First-principles data

| formula | symmetry | case | method | result | experiment |
|---|---|---|---|---|---|
| ordered Ga0.2Al0.8N | R3m | indium dopant on a gallium site (In_Ga), 1 of 4 replaced | PBEsol | unit-cell edge length a 3.129 Å; c-axis length 38.37 Å; mean dopant-site bond length (CN = 4) 2.081 Å; relative change in mean atomic volume 1.731 % | - |
| ordered Sc0.8Al0.2N | Immm | germanium dopant on a nitrogen site (Ge_N) (site 3 of 3), Ge doping level: 10% | PBEsol | unit-cell edge length a 3.288 Å; cell parameter along the b axis 4.408 Å; c-axis length 16.46 Å; mean dopant-site bond length (CN = 6) 2.560 Å; relative change in mean atomic volume 11.78 % | - |
| PtNi3Si4 | R3 | aluminum dopant on a silicon site (Al_Si) (next to 6 Ni, 1 Pt and 6 Si), Al doping level: 12.5% | PBE | unit-cell edge length a 6.524 Å; c-axis length 8.102 Å; mean dopant-site bond length (CN = 13) 2.670 Å; relative change in mean atomic volume 0.150 % | - |
| K3Au3Sb2 | R-3m | - | PBE | unit-cell edge length a 6.385 Å; c-axis length 21.82 Å | a = 6.198, c = 21.52 Å (diffraction) |
| zinc blende ZnS | - | - | LDA | unit-cell edge length a 5.304 Å; density ρ 4.337 g/cc; ⟨dNN⟩ 2.297 Å; mean nearest-neighbour (NN) distance of zinc for a coordination number of 4 2.297 Å | a = 5.409 Å (sphalerite, 298 K), density = 4.09 g/cm³ (α, cubic, 293 K) |
| Li2BaMgAsPO8 | P3 | - | PBEsol | unit-cell edge length a 5.118 Å; c-axis length 7.150 Å | - |
| ilmenite-type zinc metagermanate | - | antimony dopant on a germanium site (Sb_Ge), 1 of 8 replaced | PBEsol | unit-cell edge length a 5.046 Å; c-axis length 13.92 Å; mean dopant-site bond length (CN = 6) 2.058 Å; relative change in mean atomic volume 3.236 % | - |
| Nb2WMo | Cmm2 | - | PBE | unit-cell edge length a 3.225 Å; cell parameter along the b axis 4.581 Å; c-axis length 9.144 Å; density ρ 11.44 g/cc; ⟨dNN⟩ 2.748 Å; minimum interatomic distance 2.703 Å | - |